Computed values

crystal & space group & case & functional & remark & result & expt. \\
\hline
LuO2Rb & P63/mmc & - & PBEsol+D3(BJ) & - & theoretical widest gap near the Fermi level 3.327 eV; theoretical gap between filled and empty levels 3.327 eV & - \\
Cs2PdI2Cl4 & I4/mmm & neutral I-on-Cl antisite, 36-atom cell & GW (G₀W₀@r2SCAN) & - & theoretical widest gap near the Fermi level 1.479 eV; theoretical gap between filled and empty levels 1.479 eV & - \\
ordered InP0.625As0.375 & P3m1 & - & HSE06 & - & theoretical widest gap near the Fermi level 0.956 eV; theoretical gap between filled and empty levels 0.956 eV & - \\
tetragonal NbO4Y & I41/a & - & r2SCAN+rVV10 & - & theoretical widest gap near the Fermi level 4.353 eV; theoretical gap between filled and empty levels 4.353 eV & NbO4Y (monoclinic fergusonite, C2/c): band gap 4.55 eV (powder, UV-vis diffuse reflectance) \\
BeSeTe3Zn3 & Cm & neutral Se on the Te site (next to 4 Zn), 32-atom simulation cell & DD-r2SCANH & - & theoretical widest gap near the Fermi level 2.212 eV; theoretical gap between filled and empty levels 2.212 eV & - \\
Cs2PdSeTe & Imm2 & - & r2SCAN & - & theoretical widest gap near the Fermi level 1.068 eV; theoretical gap between filled and empty levels 1.068 eV & - \\
BaNi2V2O8 & R-3 & - & DD-r2SCANH & - & theoretical widest gap near the Fermi level 4.640 eV; theoretical gap between filled and empty levels 4.640 eV; largest spin moment on one atom 1.743 μB & ordered moment 1.55 μB (for Ni, at 8 K, by neutron diffraction, on a powder) \\
Bi2O10Se3 & C2/c & Se-site Mn (3-fold site), sublattice concentration 1/6 & DD-r2SCANH & - & theoretical widest gap near the Fermi level 3.990 eV; theoretical gap between filled and empty levels 3.990 eV; net spin moment of the cell 3 μB; largest spin moment on one atom 2.947 μB & - \\
ordered Hg0.5Zn0.5S & R3m & neutral S vacancy (next to 1 Hg and 3 Zn), 28-atom simulation cell & r2SCANh & - & theoretical widest gap near the Fermi level 1.794 eV; theoretical gap between filled and empty levels 1.794 eV & - \\
Al5CdGa5O16 & Cm & Ga-site Ge (site 3 of 4), sublattice concentration 1/5 & HSE06 & - & theoretical widest gap near the Fermi level 1.815 eV; theoretical gap between filled and empty levels 0.333 eV; net spin moment of the cell 1 μB; largest spin moment on one atom 0.236 μB & - \\
AgCsMgSe2 & C2/m & neutral Ag on the Mg site, 30-atom simulation cell & HSE06 & - & theoretical widest gap near the Fermi level 2.719 eV; theoretical gap between filled and empty levels 0.000 eV & - \\
Ga3NP2 & Imm2 & P-site Se, sublattice concentration 1/10 & AM05 & - & theoretical widest gap near the Fermi level 0.398 eV; theoretical gap between filled and empty levels 0.000 eV & - \\
ordered In0.5Ga0.25Al0.25As & P-4m2 & neutral Ga vacancy, 32-atom simulation cell & HLE17 & - & theoretical widest gap near the Fermi level 0.524 eV; theoretical gap between filled and empty levels 0.000 eV & - \\
ZnN2H4Te & P21 & - & DSH & - & theoretical widest gap near the Fermi level 3.974 eV; theoretical gap between filled and empty levels 3.974 eV & - \\
ordered Cd0.25Zn0.75O & Pm & Zn-site Y (site 2 of 3), sublattice concentration 1/12 & HSE06 & - & theoretical widest gap near the Fermi level 1.837 eV; theoretical gap between filled and empty levels 0.000 eV & Cd0.25Zn0.75O (alloy, P63mc): band gap 2.46 eV (film, near-band-edge luminescence) \\
Ba2O7Si2Zn & C2/c & O-site Cl (site 4 of 4), sublattice concentration 1/14 & HSE06 & - & theoretical widest gap near the Fermi level 3.589 eV; theoretical gap between filled and empty levels 1.007 eV; net spin moment of the cell 1 μB; largest spin moment on one atom 0.115 μB & - \\
B3P2Sb & P3m1 & P-site Si (site 4 of 4), sublattice concentration 1/16 & HSE06 & - & theoretical widest gap near the Fermi level 0.694 eV; theoretical gap between filled and empty levels 0.000 eV & - \\
Si2CN4 & Pc & - & MS2 & - & theoretical widest gap near the Fermi level 4.873 eV; theoretical gap between filled and empty levels 4.873 eV & - \\
ordered In0.625Ga0.375P & P1 & In-site Sn (site 1 of 5), sublattice concentration 1/10 & HSE06 & - & theoretical widest gap near the Fermi level 1.459 eV; theoretical gap between filled and empty levels 0.000 eV & - \\
ordered Rb2AgAsSe0.5S3.5 & P1 & dopants on nearby sites & HSE06 & - & theoretical widest gap near the Fermi level 2.431 eV; theoretical gap between filled and empty levels 2.431 eV; interaction energy of the pair (negative for attraction) 0.004 eV & - \\
Ba6Ni5O15 & R32 & Ni-site Fe (site 3 of 3), sublattice concentration 1/5 & sX-LDA & doubtful & theoretical widest gap near the Fermi level 2.449 eV; theoretical gap between filled and empty levels 0.453 eV; net spin moment of the cell 4 μB; largest spin moment on one atom 4.114 μB & - \\
Li2Na2O4Ru & C2/m & Li-site Pb, sublattice concentration 1/6 & HSE06 & not the ground state; doubtful & theoretical widest gap near the Fermi level 0.682 eV & - \\
Al2Ga3N6Sc & P-4m2 & - & HSEsol & - & theoretical widest gap near the Fermi level 3.591 eV; theoretical gap between filled and empty levels 3.591 eV & - \\
BaNb2O6 & Pbam & - & revPBE0+SOC & - & theoretical widest gap near the Fermi level 4.919 eV; theoretical gap between filled and empty levels 4.919 eV & BaNb2O6 (C2221): band gap 3.84 eV (powder, diffuse reflectance) \\
Ba2La2NiO12Te2 & R-3 & - & DD-r2SCANH & - & theoretical widest gap near the Fermi level 5.336 eV; theoretical gap between filled and empty levels 5.336 eV; largest spin moment on one atom 1.781 μB & - \\
C6Cs2FeMgN6 & Fm-3m & - & MN12-SX & - & theoretical widest gap near the Fermi level 5.222 eV; theoretical gap between filled and empty levels 5.222 eV & - \\
ordered Cs1.5Na0.5MoO4 & P-3m1 & - & HSE06 & - & theoretical widest gap near the Fermi level 6.029 eV; theoretical gap between filled and empty levels 6.029 eV & - \\
ordered Sc0.375In0.375Al0.25N & P3m1 & - & evGW0@r2SCAN & - & theoretical widest gap near the Fermi level 2.716 eV; theoretical gap between filled and empty levels 2.716 eV & - \\
CoP2O7 & C2 & S substituting for O (site 1 of 4), 1 in 21 & HSE06 & - & theoretical widest gap near the Fermi level 1.278 eV; theoretical gap between filled and empty levels 0.180 eV; net spin moment of the cell 13 μB; largest spin moment on one atom 3.296 μB & - \\
ordered Sc0.5In0.5N & Pmc21 & neutral native Sc interstitial, 32-atom simulation cell & HSE06 & - & theoretical widest gap near the Fermi level 1.291 eV; theoretical gap between filled and empty levels 0.000 eV & - \\
S10Sn4Ti & P-3m1 & - & HSE06+D3(BJ) & - & theoretical widest gap near the Fermi level 1.240 eV; theoretical gap between filled and empty levels 1.240 eV & - \\
Ba2MnO6U & Fm-3m & - & ωB97X & doubtful & theoretical widest gap near the Fermi level 6.769 eV & - \\